| compound | symmetry | system | functional | remark | result | expt. |
|---|---|---|---|---|---|---|
| GeSi7 | I-42m | - | GFN1-xTB (tight binding) | without LO-TO splitting | ω$_{max}$(Γ) 440 cm⁻¹ | - |
| Mg$_{2}$SSe$_{3}$Zn$_{2}$ | R3m, rhombohedral | same cell size and shape as Cd$_{2}$Zn$_{2}$SSe$_{3}$ | HSE06 hybrid DFT | - | calculated E$_{gap}$ 2.55 eV | - |
| ζ′-Au$_{5}$Sn | - | - | HISS+SOC | - | calculated E$_{gap}$ 0.00 eV | band gap = 0 eV (a metal, no gap) |
| CoIr$_{4}$Ru$_{3}$ | Amm2, orthorhombic | - | DFT (PBEsol) | - | ΔE$_{f}$ 0.02 eV/atom | - |
| F$_{6}$RaSn | R$\bar{3}$, rhombohedral | - | r2SCAN meta-GGA | - | elastic constant C$_{33}$ 107.8 GPa; elastic constant C$_{44}$ 14.72 GPa; Poisson's ratio (Hill) 0.249; longitudinal wave velocity of the polycrystalline aggregate 3.446 km/s; transverse acoustic velocity v$_{T}$ in polycrystalline form 1.993 km/s; Debye temperature derived from elastic moduli 264.8 K | - |
| Ni$_{5}$Pt$_{7}$ | Pmm2, orthorhombic | - | r2SCAN meta-GGA | doubtful; without LO-TO splitting | ω$_{max}$(Γ) 262 cm⁻¹ | - |
| C28H24N2O4S4 | P-1 | at 1.5 GPa | PET-MAD-S 1.6+D3(BJ) (machine-learned potential) | without LO-TO splitting | ω$_{max}$(Γ) 3230 cm⁻¹ | - |
| RbFeGaF6 | P312 | - | LDA+U | - | calculated E$_{gap}$ 2.68 eV | - |
| BaGaPd$_{2}$ | Pmmn, orthorhombic | - | SevenNet-l3i5 (machine-learned potential) | - | shear modulus (VRH average) 15.26 GPa; isotropic Young's modulus in the Voigt–Reuss–Hill (VRH) scheme 41.63 GPa; Poisson's ratio (Hill) 0.364; longitudinal wave velocity of the polycrystalline aggregate 3.168 km/s; transverse acoustic velocity v$_{T}$ in polycrystalline form 1.464 km/s; Debye temperature derived from elastic moduli 169.1 K | - |
| chalcopyrite zinc silicon diphosphide | I$\bar{4}$2d, tetragonal | -0.8% isotropic strain within the (110) plane | HSE06 hybrid DFT | - | cell length a 5.394 Å; unit-cell edge length c 10.38 Å; ρ 3.418 g/cm^3; avg. NN distance r$_{NN}$ 2.274 Å; min. Zn–1NN distance 2.365 Å; maximum first-shell bond length around zinc 2.376 Å | unstrained ZnSiP2 (I-42d): density = 3.39 g/cm³ (X-ray); unstrained ZnSiP2 (chalcopyrite, I-42d): a = 5.4, c = 10.441 Å (298 K) |
| β-divanadium pentoxide | P2$_{1}$/m, monoclinic | -1% isotropic strain within the (001) plane | r²SCAN+D3(BJ) | - | strain energy 2.193 meV atom⁻¹; mean in-plane stress (negative in compression) -2.958 GPa | - |
| InTe | Fm-3m | -1% uniaxial strain along [110] | r²SCAN+D3(BJ) | - | calculated E$_{gap}$ 0.00 eV | unstrained InTe (tetragonal TlSe-type, I4/mcm): band gap = 0.4 eV (77 K, scanning tunnelling spectroscopy) |
| Au2InGaTe4 | I-42m | - | r2SCAN meta-GGA | - | lowest optical phonon frequency at Γ (imaginary shown as negative) 12.27 cm⁻¹ | - |
| AuCuFe$_{2}$O$_{4}$ | P$\bar{6}$m2, hexagonal | - | SCAN+rVV10 | - | DOS within ~0.2 eV of E$_{F}$ 0.322 states/eV per atom; spin polarisation of the electronic states near the Fermi level -62.64 %; largest on-site spin moment 4.105 μ_B | - |
| Nb$_{6}$Ta$_{5}$W | Immm, orthorhombic | - | HSEsol | - | calculated E$_{gap}$ 0.00 eV | - |
| Co$_{2}$Ni$_{2}$Pt$_{3}$ | Cm, monoclinic | - | EAM (force field) | - | V/N 12.5 Å^3/atom | - |
| GeRu$_{3}$Si$_{2}$Zr$_{3}$ | P$\bar{6}$2c, hexagonal | - | HSE06 hybrid DFT | - | calculated E$_{gap}$ 0.00 eV | - |
| Co$_{11}$NiRu$_{2}$Zn$_{2}$ | I4/mmm, tetragonal | - | PBEsol+DMFT | - | long-time d-shell moment in the paramagnet (maximum over sites) 0.835 μ_B; max. d-shell μ$_{inst}$ 1.579 μ_B; ratio of the quasiparticle effective mass to the band mass 1.991 | - |
| TaV$_{8}$Zr$_{3}$ | R3m, rhombohedral | - | HISS | - | calculated E$_{gap}$ 0.00 eV | - |
| Sr2ScNbO6 | Fm-3m | - | r2SCAN meta-GGA | - | V/N 13.3 Å^3/atom | - |
| MnPt$_{3}$ | P4/mmm, tetragonal | +2.4% isotropic strain within the (001) plane | DFT (PBEsol) | doubtful | strain energy 15.66 meV atom⁻¹ | - |
| BCo$_{6}$Ti$_{2}$ | Fm$\bar{3}$m, cubic | - | DFT (PBEsol) | doubtful: two programs disagree under PBEsol | net magnetization 0.11 μB/atom | - |
| NbS$_{4}$W | P$\bar{6}$m2, hexagonal | - | GFN1-xTB (tight binding) | - | V/N 16.8 Å^3/atom | - |
| As$_{6}$Au$_{8}$Ba$_{4}$BiSn | I$\bar{4}$2m, tetragonal | - | r2SCAN meta-GGA | - | ΔE$_{f}$ -0.62 eV/atom | - |
| C15 Fe$_{2}$Zr | - | - | r2SCAN meta-GGA | - | ΔE$_{f}$ -0.20 eV/atom | formation enthalpy = -75 kJ/mol |
| HfO$_{2}$TiZr$_{2}$ | Cm, monoclinic | - | PBEsol+DMFT | - | long-time d-shell moment in the paramagnet (maximum over sites) 0.073 μ_B; max. d-shell μ$_{inst}$ 1.499 μ_B; ratio of the quasiparticle effective mass to the band mass 1.075 | - |
| WPd6Ga | P4/mmm | -2% biaxial strain in the (100) plane | r2SCAN meta-GGA | - | DOS within ~0.2 eV of E$_{F}$ 0.645 states/eV per atom; strain energy 10.57 meV atom⁻¹; mean in-plane stress (negative in compression) -5.953 GPa | - |
| N (elemental nitrogen) | P$\bar{1}$, triclinic | - | r²SCAN+D3(BJ) | doubtful | hole conductivity effective mass (directional harmonic mean) 5.303 m_0 | - |
| K$_{2}$Ti$_{4}$O$_{9}$ (potassium tetratitanate) | C2/m, monoclinic | under 12 GPa | r²SCAN+D3(BJ) | doubtful | hole conductivity effective mass (directional harmonic mean) 5.032 m_0 | - |
| B$_{6}$O (hexaboron monoxide) | R$\bar{3}$m, rhombohedral | - | DFT-LDA | doubtful: it includes the strain energy of another functional's geometry | ΔE$_{f}$ -0.80 eV/atom | - |
| BiNiO$_{3}$ (bismuth nickel oxide) | R3c, rhombohedral | - | PBEsol+DMFT | - | long-time d-shell moment in the paramagnet (maximum over sites) 0.621 μ_B; max. d-shell μ$_{inst}$ 1.382 μ_B; ratio of the quasiparticle effective mass to the band mass 2.651 | - |
| Zr2TlN | P63/mmc | - | SevenNet-0 (machine-learned potential) | - | shear modulus (VRH average) 30.88 GPa; isotropic Young's modulus in the Voigt–Reuss–Hill (VRH) scheme 85.35 GPa; elastic constant C$_{11}$ 164.8 GPa; elastic constant C$_{12}$ 86.40 GPa; elastic constant C$_{13}$ 106.4 GPa; elastic constant C$_{33}$ 160.0 GPa | - |